DFT results

## U(C2O4)2·2H2O (C2/c)
r2SCAN+rVV10 results
elastic constant (C44): 61.4 GPa
elastic constant (C55): 14.1 GPa
elastic constant (C66): 15.7 GPa
elastic constant (C15): 2.3 GPa
elastic constant (C25): 2.7 GPa
elastic constant (C35): 5.8 GPa

## Tl3Nd2SmSe6 (C2/m)
HSE06 hybrid DFT results
remark: 4f levels left out
computed least direct gap: 2.37 eV
computed band gap with spin-orbit coupling: 1.61 eV
computed least direct gap with spin-orbit coupling: 2.19 eV

## Al3Co4Ge (Pmmm)
r2SCAN meta-GGA results
nearest neighbours (Co–Ge): 2.42 Å
nearest neighbours (Co–Al): 2.43 Å

## Zn2Rh2Ge (P4/mbm)
r2SCAN meta-GGA results
permittivity at 633 nm (ε1): 4.7
permittivity at 633 nm (ε2): 14

## Ga3CrSc3Ge2 (P-62m)
r2SCAN meta-GGA results
nearest neighbours (Ga–Ge): 2.59 Å
nearest neighbours (Cr–Ga): 2.60 Å
nearest neighbours (Sc–Cr): 2.81 Å

## Ga6YCa5 (Immm)
r2SCAN meta-GGA results
mean Bader basin volume (Ca): 14.8 Å³
mean Bader basin volume (Y): 17.5 Å³
mean Bader basin volume (Ga): 32.7 Å³

## Ni2YSrP2 (P-3m1)
r2SCAN meta-GGA results
electrons per atom (filled shells, Y 4d): 2.1
electrons per atom (filled shells, Ni 3d): 9.0
band centre from the Fermi level (filled shells, Ni 3d): -1.81 eV
electrons per atom (filled shells, P 3p): 4.2
band centre from the Fermi level (filled shells, P 3p): -3.57 eV

## CuRh4Ti5 (P4/mmm)
r2SCAN meta-GGA results
mean interband ε2 from 800 to 2500 nm: 37

## Mg2Ba (Fd-3m)
r2SCAN meta-GGA results
volume: 34 Å³ per atom
lab value: Mg2Ba (P63/mmc): volume 34.16 Å³/atom (diffraction)

## InZnCo2 (Pmmm)
r2SCAN meta-GGA results
magnetisation: 0.64 T
spin polarisation at Fermi level: -22 %

## TiW3 (P4/mmm)
r2SCAN meta-GGA results
volume: 16 Å³ per atom

## InPtPdLa (R3m)
r2SCAN meta-GGA results
nearest neighbours (Pt–In): 2.75 Å
nearest neighbours (Pd–In): 2.77 Å
nearest neighbours (La–Pd): 3.04 Å

## VTa2Te6 (C2/m)
r2SCAN+rVV10 results
plasma frequency: 1.79 eV
rms Fermi velocity: 3.64 ×10⁵ m/s
resistivity times mean free path: 60.6 ×10⁻¹⁶ Ω m²
lowest plasma frequency: 0.60 eV
highest plasma frequency: 2.67 eV
resistivity times mean free path along best axis: 28.4 ×10⁻¹⁶ Ω m²

## NiSc4B14 (P4/mnc)
r2SCAN meta-GGA results
plasma frequency: 2.29 eV
rms Fermi velocity: 3.85 ×10⁵ m/s
resistivity times mean free path: 38.5 ×10⁻¹⁶ Ω m²
lowest plasma frequency: 2.12 eV
highest plasma frequency: 2.59 eV
resistivity times mean free path along best axis: 30.5 ×10⁻¹⁶ Ω m²

## TaS3 (P2_1/m)
r2SCAN+rVV10 shifted to the HSE06 gap results
computed onset above band gap: 0.40 eV
onset of direct absorption at 10 per μm: 1.78 eV
direct absorption at 589 nm: 17 per μm
efficiency of an ideal solar cell 0.5 μm thick by direct absorption: 10.9 %

## PuNaKCl6 (P-31c)
r2SCAN+U results
magnetisation: 0.16 T

## SnVHf (P4/nmm)
r2SCAN meta-GGA results
resistivity times mean free path along worst axis: 50.5 ×10⁻¹⁶ Ω m²

## La6Sb2TeS3 (C2/m)
r2SCAN+rVV10 results
band centre from the Fermi level (filled shells, S 3p): -4.57 eV

## Al3Mo4 (I4/mmm)
r2SCAN meta-GGA results
reflectance (450 nm): 56 %
reflectance (550 nm): 50 %
reflectance (633 nm): 51 %
reflectance (650 nm): 50 %

## MgLa3N (Pm-3m)
r2SCAN+rVV10 results
nearest neighbours (La–N): 2.58 Å
nearest neighbours (La–Mg): 3.65 Å

## CoMgLi2Cl6 (R3)
HSE06 hybrid DFT results
computed least direct gap: 4.45 eV

## CmSi2 (I4_1/amd)
r2SCAN meta-GGA results
mean Bader charge (Cm): 1.32 e
mean Bader charge (Si): -0.66 e

## Al3CuZr2 (P6_3/mmc)
r2SCAN meta-GGA results
Curie temperature: 179 K
mean field temperature: 374 K
Curie Weiss temperature: 374 K
magnon bandwidth: 483 meV

## CsCdSnCl5 (C2/c)
r2SCAN+rVV10 results
volume: 34 Å³ per atom